Formula  measured  Functional  Remark  Volume per atom [Å³ per atom]
alpha-manganese(II) sulfide  volume 17.82 Å³/atom (diffraction)  GGA-PBE  not the ground state  16.7